First-principles data

crystal & symmetry & system & method & result & lab value \\
\hline
MgZnPb$_2$Br$_8$ & C2/m, #12 & under uniaxial strain of -4.5% in the [010] direction & HSE06+D3(BJ) & calculated E$_g$^dir 3.574 eV; energy relative to the unstrained structure 8.078 meV atom⁻¹; uniaxial stress (tension positive) -2.041 GPa & - \\
Sc$_3$AlN$_4$ & Pm$\bar{3}$m, #221 & pressure: 20 GPa & GW (G0W0@HSE06) & calculated E$_g$^dir 1.579 eV & - \\
Cs$_3$Ag$_3$Sb$_2$ & R$\bar{3}$m, #166 & - & HSE & calculated E$_g$^dir 1.967 eV & - \\
In$_3$GaP$_4$ & R3m, #160 & - & HISS & calculated E$_g$^dir 1.665 eV & In0.75Ga0.25P (P63mc): band gap 1.6 eV (nanostructure, 10 K, photoluminescence assigned to band-to-band emission) \\
MgGa$_2$SiN$_4$ & Pmm2, #25 & at the lattice parameters of MgGa$_2$GeN$_4$ & r²SCAN & calculated E$_g$^dir 1.863 eV & - \\
CaC4S4 & I41/amd & - & RS-DDH & calculated E$_g$^dir 2.867 eV & - \\
dipotassium disulfide (KS) & P6$_3$/mmc, #194 & - & GGA-PBEsol & calculated E$_g$^dir 1.518 eV & - \\
Na$_4$HgP$_2$ & R$\bar{3}$m, #166 & - & PBE0 & calculated E$_g$^dir 2.423 eV & - \\
NaLuRuH6 & F-43m & - & vdW-DF2 & calculated E$_g$^dir 2.644 eV & - \\
Al$_2$AsSb & Pmn2$_1$, #31 & pressure: 1.5 GPa & HSE & calculated E$_g$^dir 1.389 eV & - \\
zinc-blende ZnTe & - & +2.4% [110] uniaxial strain, lateral dimensions fixed & HSE & calculated E$_g$^dir 2.045 eV & unstrained ZnTe (cubic, F-43m): band gap 2.26 eV (300 K) \\
ScY$_3$Ga$_2$N$_6$ & P3m1, #156 & - & DD-RSH-CAM & calculated E$_g$^dir 2.619 eV & - \\
NaTaOCl$_4$ & C2, #5 & (100) in-plane biaxial strain of -1.6% & rVV10 & calculated E$_g$^dir 2.695 eV & - \\
InAl$_3$P$_2$As$_2$ & R3m, #160 & (0001) in-plane biaxial strain of +2% & PBEsol+D3(BJ) & calculated E$_g$^dir 1.522 eV & - \\
Zn$_4$O$_3$S & I$\bar{4}$2m, #121 & pressure: 4 GPa & r²SCAN & calculated E$_g$^dir 1.381 eV & - \\
ZnCd$_3$Se$_2$Te$_2$ & Amm2, #38 & - & RS-DDH & calculated E$_g$^dir 1.374 eV & - \\